DFT results

At the DFT (PBE) level, the Ga_{Si} defect (next to 2 Si and 2 Sn) in SnSi₃ (P-4m2, no. 115) (1 in 24) shows a lattice constant a of 4.059 Å, a unit-cell parameter c of 5.823 Å, a mean distance between the dopant and its 4 nearest neighbours of 2.525 Å and a change in cell volume per atom of 0.400 %.
At the r²SCAN+D3(BJ) level, Zn substituting for Ga (site 4 of 4) in Ga4Te3S (P1) (1 in 16) shows a lattice constant a of 3.977 Å, a lattice parameter b of 6.856 Å, a unit-cell parameter c of 8.482 Å, a mean distance between the dopant and its 4 nearest neighbours of 2.557 Å and a change in cell volume per atom of -1.327 %.
According to DFT (PBEsol), Mn₂V₂O₇ (manganese(II) pyrovanadate) (C2/m, no. 12) has a lattice constant a of 6.241 Å, a lattice parameter b of 8.631 Å, a unit-cell parameter c of 5.009 Å, a ρ of 4.066 g/cc, a mean nearest-neighbour distance of 1.795 Å and a cell angle beta (conventional cell) of 101.4 °. Experiment gives it a = 6.71, b = 8.726, c = 4.97 Å (on the paper's own axes) and a density of 3.79 g/cm³ (thortveitite type, pycnometry).
At the DFT (PBEsol) level, a (0001) film of Ag2In3 (about 12 Å thick) shows a lattice constant a of 4.693 Å, a mean nearest-neighbour distance of 2.863 Å and a thickness between the outermost atoms of 10.07 Å.
At the DFT (r2SCAN) level, Ta₂Nb₂AsP₃ (Pmm2, no. 25) shows a lattice constant a of 3.350 Å, a lattice parameter b of 3.367 Å and a unit-cell parameter c of 11.52 Å.
At the DFT (PBEsol) level, Ca₂SbCl (P3m1, no. 156) shows a lattice constant a of 4.572 Å, a unit-cell parameter c of 7.289 Å, a ρ of 2.987 g/cc, a mean nearest-neighbour distance of 2.866 Å and a minimum interatomic distance of 2.714 Å.
At the DFT (PBEsol) level, Cu (copper) shows a lattice constant a of 3.566 Å. When it is measured, a = 3.61 Å (fcc, 298 K).
At the DFT (PBE) level, Ga substituting for Al in VAl (P4/mmm) (6.25% Ga) shows a lattice constant a of 2.669 Å, a unit-cell parameter c of 4.023 Å, a mean distance between the dopant and its 12 nearest neighbours of 2.733 Å and a change in cell volume per atom of -0.164 %.
At the DFT (PBEsol) level, the Sb_{Bi} defect in CsBi₂ (Fd-3m, no. 227) (6.25% Sb) (remark: doubtful: differences from other cells or methods may come from unequal k-meshes, smearings or other settings) shows a lattice constant a of 9.589 Å, a mean distance between the dopant and its 6 nearest neighbours of 3.368 Å and a change in cell volume per atom of -1.512 %.
At the DFT (r2SCAN) level, IrCuAl₂ (P4/mmm, no. 123) shows a lattice constant a of 2.965 Å and a unit-cell parameter c of 5.996 Å.
At the DFT (PBE) level, TiNbSiGe (Pmmn, no. 59) shows a lattice constant a of 3.622 Å, a lattice parameter b of 4.647 Å, a unit-cell parameter c of 7.581 Å, a ρ of 6.284 g/cc, a mean nearest-neighbour distance of 2.584 Å and a Nb–neighbour distance averaged over the 12 closest atoms of 2.857 Å.
According to DFT (PBEsol), the As_{P} defect (site 1 of 2) in GaAl₄P₂Sb₃ (Cm, no. 8) (1 in 6) has a lattice constant a of 7.211 Å, a lattice parameter b of 4.165 Å, a unit-cell parameter c of 17.20 Å, a mean distance between the dopant and its 4 nearest neighbours of 2.530 Å and a change in cell volume per atom of 0.721 %.
According to DFT (PBEsol), Ti2HfCN2 (P-3m1) has a lattice constant a of 3.089 Å and a unit-cell parameter c of 7.461 Å.
According to DFT (PBEsol), Fe (elemental iron) (R-3m, no. 166) (under +4.5% of biaxial strain in the (111) plane) has a lattice constant a of 4.115 Å and a unit-cell parameter c of 2.371 Å.
At the DFT (PBE) level, TaMoCN (P3m1, no. 156) shows a lattice constant a of 2.934 Å, a unit-cell parameter c of 5.787 Å, a ρ of 11.66 g/cc, a mean nearest-neighbour distance of 2.199 Å and a minimum interatomic distance of 2.184 Å.
At the DFT (PBEsol) level, Heusler Ru₂FeSn shows a lattice constant a of 6.149 Å. Experiment gives Ru2FeSn (Fm-3m) a = 6.202 Å (diffraction).
According to DFT (PBEsol), the Te_{Sb} defect in AgCuMn₂Sb₂ (P-4m2, no. 115) (1 in 8) has a lattice constant a of 3.948 Å, a unit-cell parameter c of 6.821 Å, a mean distance between the dopant and its 9 nearest neighbours of 2.946 Å and a change in cell volume per atom of 0.610 %.
At the DFT (PBEsol) level, beta-Si3N4 (P63/m) shows a lattice constant a of 7.628 Å, a unit-cell parameter c of 2.912 Å, a ρ of 3.176 g/cc, a mean nearest-neighbour distance of 1.737 Å and a Si–neighbour distance averaged over the 4 closest atoms of 1.739 Å. In experiments on it, a = 7.608, c = 2.911 Å (β) and the density is 3.1 g/cm³ (β, ceramic, hot-pressed).
At the DFT (PBEsol) level, the Si_{Ga} defect in Cu₂GaAlO₄ (P-3m1, no. 164) (1 in 4) shows a lattice constant a of 2.891 Å, a unit-cell parameter c of 11.45 Å, a mean distance between the dopant and its 6 nearest neighbours of 1.825 Å and a change in cell volume per atom of -0.765 %.
At the DFT (PBEsol) level, the N_{O} defect (site 2 of 3) in HfTi₃O₈ (Cmmm, no. 65) (12.5% N) shows a lattice constant a of 6.553 Å, a lattice parameter b of 6.720 Å, a unit-cell parameter c of 6.077 Å, a mean distance between the dopant and its 3 nearest neighbours of 2.042 Å and a change in cell volume per atom of 2.051 %.
At the DFT (PBEsol) level, CoSi₂ (cobalt disilicide) (R-3m, no. 166) (under -2.25% of biaxial strain in the (111) plane) shows a lattice constant a of 3.672 Å and a unit-cell parameter c of 9.392 Å.
At the DFT (PBEsol) level, the Pd_{Ni} defect in NiRu₃Al₄ (Im-3m, no. 229) (1 in 4) shows a lattice constant a of 5.918 Å, a mean distance between the dopant and its 8 nearest neighbours of 2.607 Å and a change in cell volume per atom of 0.849 %.
According to DFT (PBEsol), the Ge_{Sb} defect (next to 2 S, 2 Se and 1 Te) in AsSb₃STe₂Se₃ (Cm, no. 8) (1 in 9) has a lattice constant a of 14.15 Å, a lattice parameter b of 3.936 Å, a unit-cell parameter c of 9.717 Å, a mean distance between the dopant and its 5 nearest neighbours of 2.791 Å and a change in cell volume per atom of -1.736 %.
At the PBE+D3(BJ) level, the Al_{Sn} defect in HfSnS₄ (C2/m, no. 12) (16.7% Al) shows a lattice constant a of 12.86 Å, a lattice parameter b of 3.612 Å, a unit-cell parameter c of 6.337 Å, a mean distance between the dopant and its 6 nearest neighbours of 2.453 Å and a change in cell volume per atom of -2.683 %.